First-principles data

SrCa2As2P (Amm2) by TM -> cell volume per atom 26.6 Å³ per atom
Cs3Au2Cl2Br3 (I4/mmm) by HSE06 -> cell volume per atom 37.9 Å³ per atom
ScAl$_4$AgSe$_8$ (R3m, rhombohedral) by PET-MAD-S 1.6 (machine-learned potential) -> cell volume per atom 22.6 Å³ per atom
ScAlSi (P$\bar{6}$2m, hexagonal) by r2SCAN -> cell volume per atom 17.1 Å³ per atom
SrBi2O4 (R-3m) by HSE06+D3(BJ) -> cell volume per atom 18.7 Å³ per atom
Mg3CdS3Se (Cm) by PET-MAD-S 1.6 (machine-learned potential) -> cell volume per atom 24.2 Å³ per atom
Ga$_2$SbBi (I$\bar{4}$2d, tetragonal) by PBEsol -> cell volume per atom 30.1 Å³ per atom
MgO (magnesia) by PBEsol -> cell volume per atom 9.3 Å³ per atom [measured: volume 9.35 Å³/atom (300 K, diffraction)]
Cu4SeO (P-43m) by r2SCAN+D4 -> cell volume per atom 17.0 Å³ per atom
CsScGeBr3Cl3 (P1) by PET-MAD-S 1.6 (machine-learned potential) -> cell volume per atom 36.1 Å³ per atom
Ba4Tl3InP4 (Cm) by PET-OMat-S (machine-learned potential) -> cell volume per atom 33.1 Å³ per atom
kotulskite (PdTe) (P63/mmc), +0.5% biaxial strain in the (0001) plane by rev-vdW-DF2 -> cell volume per atom 22.5 Å³ per atom [measured: unstrained PdTe (P63/mmc): volume 21.17 Å³/atom (diffraction)]
VRu$_2$Mg (Fm$\bar{3}$m, cubic), under 10 GPa by HSE06 -> cell volume per atom 13.0 Å³ per atom
Cd$_9$Li (P4/mmm, tetragonal) by r2SCAN -> cell volume per atom 20.9 Å³ per atom
In$_2$GaAlP$_4$ (I$\bar{4}$2m, tetragonal) by PBEsol -> cell volume per atom 22.7 Å³ per atom
RbSrCO$_3$F (P$\bar{6}$m2, hexagonal), -1% (10$\bar{1}$0) biaxial strain by LDA -> cell volume per atom 15.3 Å³ per atom [measured: unstrained RbSrCO3F (P-6m2): volume 16.65 Å³/atom (293 K, diffraction)]
NaBaYWO$_6$ (F$\bar{4}$3m, cubic) by LDA -> cell volume per atom 13.8 Å³ per atom
Na$_4$Ag$_2$Br$_5$Cl (Cmmm, orthorhombic) by PET-OMat-S+D3(BJ) (machine-learned potential) -> cell volume per atom 24.3 Å³ per atom
YLiGa (P6$_3$/mmc, hexagonal), under 4 GPa by r2SCAN -> cell volume per atom 19.9 Å³ per atom
Sn2HgZn3Te6 (P3m1) by r2SCAN -> cell volume per atom 34.3 Å³ per atom
CdHgZn$_2$Se$_4$ (P$\bar{4}$2m, tetragonal) by Stillinger-Weber (force field) -> cell volume per atom 25.2 Å³ per atom
In$_3$AlAs$_2$P$_2$ (P3m1, trigonal) by HSE06 -> cell volume per atom 25.6 Å³ per atom
BeZn$_3$Se$_4$ (P$\bar{4}$m2, tetragonal) by r2SCAN -> cell volume per atom 21.3 Å³ per atom
Ba2CoAgC (P4/mmm), at 6 GPa by mBEEF -> cell volume per atom 22.8 Å³ per atom
Ti2Al (P63/mmc) by r2SCAN+D3(BJ) -> cell volume per atom 16.1 Å³ per atom
ordered Sn$_{0.5}$Ge$_{0.5}$ (Pmma, orthorhombic), under 6 GPa by WC -> cell volume per atom 26.7 Å³ per atom
AuK₃RbICl₂ (Pm) by MACE-MPA-0 (machine-learned potential) -> cell volume per atom 38.5 Å³ per atom
SrB$_2$HfO$_6$ (R$\bar{3}$c, rhombohedral) by r2SCAN -> cell volume per atom 12.2 Å³ per atom
orthorhombic barium silicide (Pnma, orthorhombic), uniaxial strain ε = +1.5% along [001] by PBEsol -> cell volume per atom 27.9 Å³ per atom [measured: unstrained BaSi2 (Pnma): volume 29.03 Å³/atom (diffraction)]
Ba2AlBiO6 (Fm-3m) by HSE06 -> cell volume per atom 13.3 Å³ per atom
AlHf4N4 (I4/m), at 8 GPa by r2SCAN -> cell volume per atom 11.8 Å³ per atom
argyrodite Li$_6$PO$_5$Br by HSE06 -> cell volume per atom 10.9 Å³ per atom